Simulation summary

CuTeY₂ [R3m, no. 160] was studied in HSE12, where its volume per atom equals 26.9 Å3/atom.

Within HSE06 hybrid DFT, Al₂AsInP₂ [I-4m2, no. 119] (constrained to the GaAl₂P₂As lattice) is found to have a theoretical E_g (direct) of 2.421 eV.

alpha-O₅V₂ (+1.5% equibiaxial strain in (100)) was studied in r2SCAN+D3(BJ), where its volume per atom equals 12.7 Å3/atom. Experimentally, unstrained O5V2 (Pmmn) has a volume of 12.91 Å³/atom (diffraction).

Fe2Pd4CuPt [Cmmm] was studied in HSE06 hybrid DFT, where its DOS near E_F (about ±0.2 eV) equals 0.309 states/eV per atom, its spin polarization near the Fermi level equals -17.67 % and its maximum site-projected spin moment equals 3.811 μ_B.

AsLaRu₂Si [I4mm, no. 107] (+1% equibiaxial strain in (001)) was studied in optB88-vdW, where its volume per atom equals 18.8 Å3/atom.

AlGa₇Sb₈ [R3m, no. 160] was studied in r2SCAN meta-GGA, where its density equals 5.345 g cm⁻³, its nearest-neighbor distance averaged over all atoms equals 2.656 Å, its lattice constant a equals 4.343 Å, its length of lattice vector c equals 84.96 Å and its ⟨d⟩ from the Sb site to its 4 NNs equals 2.658 Å.

AuCs₂H₅ [I4mm, no. 107] was studied in PBEsol+D3, where its hole eff. mass (directional harmonic avg.) equals 1.153 m_e.

BaSn₂ [Pnma, no. 62] was studied in r2SCAN meta-GGA, where its theoretical band gap E_g equals 0.28 eV.

Within HSE06 hybrid DFT, TiPtAl [P63/mmc] (remark: without LO-TO splitting) is found to have a maximum zone-center phonon frequency (no LO-TO splitting) of 344 cm^-1.

Within HSE06 hybrid DFT, CGeSi₆ [P3m1, no. 156] (+1.5% equibiaxial strain in (0001)) (remark: without LO-TO splitting) is found to have a maximum zone-center phonon frequency (no LO-TO splitting) of 656 cm^-1.

Within GGA-PBEsol, KLuSe2 [P-3m1] is found to have a wavenumber of the lowest-lying optical phonon at the Brillouin zone centre (negative if imaginary) of 79.83 cm^-1, a ⟨ε_∞⟩ of 5.738, a directionally averaged long-wavelength refractive index of 2.395 and an optical anisotropy Δn (n_e − n_o) of -0.365.

Mg₂S₃TeZn₂ [Cm, no. 8] was studied in TPSSh, where its theoretical band gap E_g equals 2.03 eV.

Within EAM (force field), WAg5 [R32] is found to have a G_VRH of 36.19 GPa, an E_Hill of 98.00 GPa, a stiffness matrix element C11 of 164.2 GPa, a stiffness matrix element C12 of 97.51 GPa, a stiffness matrix element C13 of 69.87 GPa and a stiffness matrix element C33 of 202.8 GPa.

Al3NPAs [Imm2] (-0.5% uniaxial strain along [010]) was studied in GGA-PBEsol, where its wavenumber of the lowest-lying optical phonon at the Brillouin zone centre (negative if imaginary) equals 95.14 cm^-1, its κ_l,avg (300 K) equals 20.21 W/m·K and its mean κ_lat of the monoisotopic crystal at T = 300 K equals 20.21 W/m·K.

Within GGA-PBEsol, CaCd₃Mg₂ [P4/mmm, no. 123] is found to have a K_0 of 44 GPa.

BaLi₂SeSiTe₃ [Cm, no. 8] was studied in rev-vdW-DF2, where its effective mass of electrons equals 0.32 m_e.

Al₃BiInP₃ [P3m1, no. 156] (at 4.5 gigapascals) was studied in GGA-PBEsol, where its volume per atom equals 22.7 Å3/atom.

Within GGA-PBEsol, CuAl [Pmma] (on the lattice of AgAl) is found to have a DOS near E_F (about ±0.4 eV) of 0.292 states/eV per atom and an ω_max(Γ) of the simulation cell of 188.3 cm^-1.

Within rVV10, SSb₆Se₂Zn₃ [Cm, no. 8] (remark: doubtful: it relaxed to a cell whose proportions differ from the given one's by over 8%) is found to have a K_0 of 33 GPa.

Within r2SCAN meta-GGA, AgTi [Pmma, no. 51] is found to have a wavenumber of the lowest-lying optical phonon at the Brillouin zone centre (negative if imaginary) of 88.87 cm^-1.

Ag₂LaPb₂Sr [P-3m1, no. 164] was studied in r2SCAN meta-GGA, where its volume per atom equals 28.7 Å3/atom.

Within vdW-DF-cx, rhombohedral LaAlO3 [R-3c] (-1.5% biaxial strain in the (0001) plane) is found to have a volume per atom of 10.6 Å3/atom. Experiment gives unstrained LaAlO3 (R-3c) a volume of 10.85 Å³/atom (diffraction).

Within GGA-PBEsol, Al₃MoRhRu₃ [Amm2, no. 38] is found to have a wavenumber of the lowest-lying optical phonon at the Brillouin zone centre (negative if imaginary) of 140.4 cm^-1, a λ of 0.165 and an electron mean free path at 300 K of 12.69 nm.

PtRuSi₄Ti₄ [C2/m, no. 12] was studied in TM, where its DOS near E_F (about ±0.4 eV) equals 0.712 states/eV per atom.